We ran HSE06 on scheelite-type BaMoO4 (I41/a) (+3% biaxial strain in the (001) plane, other dimensions held) and found that its calculated electronic band gap is 5.68 eV. In the lab, BaMoO4 (I41/a) shows an optical gap of 4.43 eV (at an unstated temperature, by optical absorption, on a single crystal).